Computed values

- Bi3AsSe3Te3 (space group R3m): r²SCAN+rVV10 cell volume per atom 30.1 Å3/atom
- Ca1 Eu1 Sn4 (space group P2/m): DFT-HSE06 cell volume per atom 31.3 Å3/atom
- CsCl-type RhIn, biaxial ε_∥ = -3%, (001) plane: r²SCAN+rVV10 cell volume per atom 16.3 Å3/atom; vs experiment: unstrained RhIn (Pm-3m): volume 16.32 Å³/atom (diffraction)
- Cu1 Hf1 Zn6 (space group P4/mmm): DFT-HSE06 cell volume per atom 15.2 Å3/atom
- vacancy-ordered double perovskite Rb₂SnCl₆ (space group Fm-3m), uniaxial strain ∥ [001]: -2%: MACE-MPA-0 (machine-learned potential) cell volume per atom 31.3 Å3/atom; vs experiment: unstrained Rb2SnCl6 (Fm-3m): volume 28.94 Å³/atom (diffraction)
- Ge1 Rh2 Sn3 (space group Fmm2): DFT-PBEsol cell volume per atom 18.4 Å3/atom
- Ba2 O3 Sc1 (space group Immm), uniaxial strain ∥ [001]: -0.75%: MACE-MPA-0 (machine-learned potential) cell volume per atom 19.5 Å3/atom
- Hf2 S3 Se3 Zr1 (space group P3m1): r²SCAN+D3(BJ) cell volume per atom 23.9 Å3/atom
- Ag1 Pt1 Zn2 (space group P4/mmm): DFT-PBEsol cell volume per atom 14.5 Å3/atom
- Mg4 S1 Se3 (space group Pm-3m), uniaxial strain ∥ [110]: +1.6%: DFT-PBEsol cell volume per atom 19.7 Å3/atom
- LiKHgTe (space group F-43m): DFT-r2SCAN cell volume per atom 29.6 Å3/atom
- La2LuNi2 (space group Cmmm): DFT-HSE06 cell volume per atom 24.7 Å3/atom